{"formula": "CdHg5Se6", "sg": "Pm", "xc": "DFT (PBE)", "volume per atom [Å^3/atom]": 30.5}
{"formula": "ordered W0.5Mo0.5Se0.5Te1.5", "sg": "Imm2", "xc": "optB88-vdW", "volume per atom [Å^3/atom]": 26.0}
{"formula": "ordered MgSi0.75Ge0.25N2", "sg": "P1", "xc": "DFT (PBE)", "volume per atom [Å^3/atom]": 11.2}
{"formula": "GeBiSbTe4", "sg": "R3m", "xc": "optB88-vdW", "volume per atom [Å^3/atom]": 34.0}
{"formula": "MnBi", "sg": "P63/mmc", "experiment": "volume 24.50 Å³/atom (diffraction)", "xc": "WC", "volume per atom [Å^3/atom]": 22.5}
{"formula": "Mn3FeRu2As3", "sg": "Amm2", "xc": "SevenNet-l3i5 (machine-learned potential)", "volume per atom [Å^3/atom]": 14.2}
{"formula": "CdHgSSe", "sg": "P3m1", "xc": "Stillinger-Weber (force field)", "volume per atom [Å^3/atom]": 26.4}
{"formula": "W3MoSe4Te3S", "sg": "Pm", "xc": "PBE+D3(BJ)", "volume per atom [Å^3/atom]": 21.1}
{"formula": "Nb2HfO6", "sg": "P42/mnm", "xc": "DFT (PBEsol)", "volume per atom [Å^3/atom]": 11.9}
{"formula": "TaWC2", "sg": "P4/mmm", "xc": "DFT (r2SCAN)", "volume per atom [Å^3/atom]": 10.7}
{"formula": "Zn2SSe", "sg": "Cm", "xc": "DFT (PBE)", "volume per atom [Å^3/atom]": 21.9}
{"formula": "iron monoboride (FeB)", "sg": "Pnma", "experiment": "volume 8.23 Å³/atom (300 K, diffraction)", "xc": "DFT (PBEsol)", "volume per atom [Å^3/atom]": 7.7}
{"formula": "InAl2Sb3", "sg": "I-4m2", "xc": "PET-OMat-S (machine-learned potential)", "volume per atom [Å^3/atom]": 32.2}
{"formula": "Ga6AsP2Sb3", "sg": "P31m", "xc": "MACE-MPA-0 (machine-learned potential)", "volume per atom [Å^3/atom]": 25.9}
{"formula": "zinc blende tin carbide", "xc": "DFT (PBEsol)", "volume per atom [Å^3/atom]": 15.9}
{"formula": "ordered Sn0.5Si0.5O2", "sg": "C2", "xc": "SevenNet-0 (machine-learned potential)", "volume per atom [Å^3/atom]": 19.4}
{"formula": "ordered InP0.4Sb0.6", "sg": "Imm2", "xc": "DFT (r2SCAN)", "volume per atom [Å^3/atom]": 31.1}
{"formula": "Zn3SSe2", "sg": "P3m1", "xc": "PBE+D3(BJ)", "volume per atom [Å^3/atom]": 21.7}
{"formula": "NbMoReS6", "sg": "Cm", "xc": "PBE+D3(BJ)", "volume per atom [Å^3/atom]": 17.5}
{"formula": "YScCu2", "sg": "P4/mmm", "xc": "DFT (r2SCAN)", "volume per atom [Å^3/atom]": 18.9}
{"formula": "face-centered cubic palladium", "experiment": "volume 14.75 Å³/atom (diffraction)", "xc": "DFT (PBE)", "volume per atom [Å^3/atom]": 15.3}
{"formula": "Hg5Se2Te3", "sg": "Imm2", "xc": "Stillinger-Weber (force field)", "volume per atom [Å^3/atom]": 31.4}
{"formula": "Hf2ReZn", "sg": "Fm-3m", "xc": "PET-OMAD-S (machine-learned potential)", "volume per atom [Å^3/atom]": 17.3}
{"formula": "MnP-type PdGe", "sg": "Pnma", "experiment": "volume 15.75 Å³/atom (diffraction)", "xc": "DFT (PBEsol)", "volume per atom [Å^3/atom]": 15.8}